## In<sub>2</sub>GaAlO<sub>6</sub> [#187]
DFT (LDA) results
volume per atom: 11 A^3/atom

## FeRhC [#62]
DFT (PBE) results
volume per atom: 10 A^3/atom

## CSiO<sub>4</sub> [#164]
SevenNet-l3i5 (machine-learned potential) results
volume per atom: 14 A^3/atom

## InGa3Te4 [P3m1]
PET-OMat-S+D3(BJ) (machine-learned potential) results
volume per atom: 31 A^3/atom

## wurtzite aluminium nitride
r²SCAN+D3(BJ) results
volume per atom: 10 A^3/atom
experimental value: volume 10.43 Å³/atom (diffraction)

## trizinc diphosphide [#224]
DFT (r2SCAN) results
volume per atom: 18 A^3/atom
experimental value: Zn3P2 (P42/nmc): volume 18.59 Å³/atom (diffraction)

## ZnCdRh<sub>4</sub>O<sub>8</sub> [#216]
DFT (PBE) results
volume per atom: 12 A^3/atom

## TiCoCu<sub>2</sub> [#99]
MACE-MPA-0 (machine-learned potential) results
volume per atom: 13 A^3/atom

## AuBiAsBr [R3m]
SevenNet-0+D3(BJ) (machine-learned potential) results
volume per atom: 31 A^3/atom

## CuPt-ordered In<sub>0.5</sub>Ga<sub>0.5</sub>As [#160]
SCAN results
volume per atom: 25 A^3/atom

## InGa<sub>3</sub>Al<sub>2</sub>As<sub>6</sub> [#156], (11-20) biaxial strain, ε = -1%
PET-OMAD-S (machine-learned potential) results
volume per atom: 23 A^3/atom

## hcp Nb [P63/mmc]
PET-MAD-S 1.6 (machine-learned potential) results
volume per atom: 19 A^3/atom
experimental value: Nb (Im-3m): volume 18.56 Å³/atom (diffraction)

## CuAu-ordered Al<sub>0.5</sub>Ga<sub>0.5</sub>As
GFN1-xTB (tight binding) results
volume per atom: 23 A^3/atom

## beta-tin elemental silicon [#141], +1.5% axial strain in the [110] direction
GFN1-xTB (tight binding) results
volume per atom: 17 A^3/atom
experimental value: unstrained Si (Fd-3m): volume 20.02 Å³/atom (298 K, diffraction)

## Fe<sub>8</sub>Co<sub>5</sub>Ni<sub>3</sub> [#10], (001) biaxial strain, ε = +1.6%
DFT (PBE) results
volume per atom: 12 A^3/atom

## ZnAl<sub>2</sub>SiO<sub>6</sub> [#187], external pressure of 3 GPa
revPBE results
volume per atom: 10 A^3/atom

## CuAu-type NiPt
DFT (r2SCAN) results
volume per atom: 13 A^3/atom

## Ag<sub>2</sub>In<sub>2</sub>Bi [#8]
DFT (PBEsol) results
volume per atom: 23 A^3/atom

## cubic gallium(III) antimonide, -2.4% axial strain in the [001] direction
DFT (PBE) results
volume per atom: 30 A^3/atom

## Ta<sub>3</sub>Si [#86]
DFT (PBEsol) results
volume per atom: 17 A^3/atom

## TaMo2ReS8 [Pmm2], ε_biax = -1.5% in the (010) plane
r²SCAN+D3(BJ) results
volume per atom: 17 A^3/atom

## Nb<sub>4</sub>VC<sub>5</sub> [#166]
DFT (PBEsol) results
volume per atom: 11 A^3/atom

## K2ClBr [P4/mmm]
MACE-MPA-0 (machine-learned potential) results
volume per atom: 30 A^3/atom

## α-plumbous fluoride [#62], (001) biaxial strain, ε = +3.6%
PET-OMAD-S (machine-learned potential) results
volume per atom: 16 A^3/atom
experimental value: unstrained PbF2 (Pnma): volume 16.01 Å³/atom (diffraction)